compound  symmetry  case  functional  remark  result  expt.
rhombohedral PdPtH6  R-3, No. 148  -  PET-MAD-S 1.6 (machine-learned potential)  -  lowest zone-centre optic mode frequency (negative when imaginary) 68.62 cm⁻¹  -
half-Heusler HfPdSn  -  -  DFT (PBEsol)  -  volume 20.8 Å3/atom  volume = 20.83 Å³/atom (diffraction)
trigonal BaMg2S3  P-3m1, No. 164  -  DFT (PBEsol)  -  enthalpy of formation -1.59 eV per atom  -
trigonal Lu2O2Te  P-3m1, No. 164  +1% biaxial strain in the (10-10) plane, other dimensions held  DFT (PBEsol)  doubtful: the gap is so narrow that the bands may be crossed or inverted  theoretical E_gap 0.10 eV  -
Al3BNP3  Cm  at 2 GPa  SOGGA  -  volume 15.1 Å3/atom  -
orthorhombic ordered Ta1.5Nb2.5Au  Amm2, No. 38  -  r2SCAN meta-GGA  -  lowest zone-centre optic mode frequency (negative when imaginary) 41.57 cm⁻¹  -
trigonal Hf3Se4Te2  P3m1, No. 156  -  HSE06+D3(BJ)  -  theoretical E_gap 0.00 eV  -
rhombohedral Sr3Bi2S4Te2  R-3m, No. 166  -  mTASK  -  hole effective mass (harmonic mean over directions) 0.845 m0  -